First-principles data

PH₂F₃ in P1, no. 1 was studied in HSE06, where its theoretical least direct gap equals 8.39 eV.
Within HSE06, BaBi₂Te₄ in I-42d, no. 122 is found to have a theoretical least direct gap of 0.99 eV.
VOF in Pmn21 was studied in PBE+U, where its net moment equals 0.67 μB/atom.
Zr₂TiCl₆ in Cm, no. 8 was studied in HSE06, where its theoretical band gap equals 1.33 eV.
MnSnS₂ in P4/nmm, no. 129 was studied in r2SCAN, where its net moment equals 0.00 μB/atom.
Within HSE06, LiTaOF₄ in I-4, no. 82 is found to have a theoretical band gap of 6.12 eV.
LiScTi₃O₈ in R3m, no. 160 was studied in r2SCAN, where its volume equals 11.8 Å³/atom.
Fe₃O₂Br₅ in Pmn2₁, no. 31 was studied in r2SCAN+U+rVV10, where its volume equals 25.4 Å³/atom.
When Au4Al (P213) is measured, the volume is 16.59 Å³/atom (diffraction). Within r2SCAN, Au₄Al in Im-3m, no. 229 is found to have a volume of 19.7 Å³/atom.
1T-vanadium(II) chloride was studied in HSE06, where its theoretical band gap equals 4.34 eV.
Within HSE06, SrGeTeO6 in P312 is found to have a theoretical least direct gap of 5.32 eV.
KLiMg₂H₆ in P-31m, no. 162 was studied in PBEsol, quasi-harmonic to first order, where its mean linear thermal expansion at 300 K by PBEsol equals 21.3 10⁻⁶/K, its mean Grüneisen parameter at 300 K by PBEsol equals 0.85, its thermal expansion along a at 300 K by PBEsol equals 17.7 10⁻⁶/K, its thermal expansion along b at 300 K by PBEsol equals 17.7 10⁻⁶/K and its thermal expansion along c at 300 K by PBEsol equals 28.3 10⁻⁶/K.
Na₄MgO₃ in P-1, no. 2 was studied in r2SCAN, where its density equals 2.45 g/cm³ and its cohesive energy equals 3.52 eV/atom.
Y₂Fe₃Si in P6₃/mmc, no. 194 was studied in r2SCAN, where its net moment equals 0.00 μB/atom.
KNiSnO₄ in C2/m, no. 12 was studied in r2SCAN, where its largest atomic moment equals 1.61 μB, its magnetisation equals 0.00 T and its lead of parallel spins over the best other order equals -6 meV per magnetic atom.
Sr2CrNbO6 in I4/m was studied in r2SCAN+rVV10, where its volume equals 12.1 Å³/atom.
CrO₂Cl₂ in Fmm2, no. 42 was studied in PBE, where its volume equals 32.7 Å³/atom.
Within PBE, LuTaRu₂Ge₂ in P-62m, no. 189 is found to have an energy of formation of -0.56 eV/atom.
Within r2SCAN, SrNiSi in P6₃/mmc, no. 194 is found to have a shear modulus of 20 GPa and a Young's modulus of 54 GPa.
Li₂SiTeO₆ in Pnn2, no. 34 was studied in r2SCAN, where its net moment equals 0.00 μB/atom.
Within r2SCAN+rVV10, HgAu₂S₂ in P2₁, no. 4 is found to have a net moment of 0.00 μB/atom.
cubic perovskite barium zirconate was studied in PBEsol, where its net moment equals 0.00 μB/atom.
Within r2SCAN+U, Mn2F5 in Immm is found to have a volume of 13.6 Å³/atom.
Zr₂CoGe₂ in C2/m, no. 12 was studied in r2SCAN, where its bulk modulus equals 146 GPa.
CsCaYCl6 in P312 was studied in PBE, where its net moment equals 0.00 μB/atom.
Within r2SCAN, SrY₂O₄ (strontium yttrium oxide) in Cmcm, no. 63 is found to have a net moment of 0.00 μB/atom.
Within r2SCAN, Li₄Mo₃O₈ in R3m, no. 160 is found to have a theoretical band gap of 1.68 eV.
LaPtTe in P6₃/mmc, no. 194 was studied in r2SCAN+rVV10, where its volume equals 25.3 Å³/atom.
Cs₅Fe₂(N₃)F₁₀ in C2/m, no. 12 was studied in r2SCAN+U, where its energy of formation equals -2.32 eV/atom.
Within r2SCAN, Zr₂NiAl₃ in R-3m, no. 166 is found to have a lead of parallel spins with both orders on one structure of -16.1 meV per magnetic atom, a change of the lead of parallel spins for each 1% more volume of -0.20 meV per magnetic atom, a size of the moments with parallel spins over that in the opposed order of 0.89 and an excess volume of parallel spins over the opposed order of -0.07 %.
VF4 in Cmce was studied in r2SCAN+U+rVV10 fit to orders, mean field, where its mean-field Néel temperature by the fit to orders equals 64 K.
VW₂MoB₆ in Amm2, no. 38 was studied in r2SCAN, where its density equals 10.56 g/cm³, its energy above competing phases equals 62 meV/atom, its cohesive energy equals 6.79 eV/atom and its states at Fermi level equals 0.38 per eV per atom.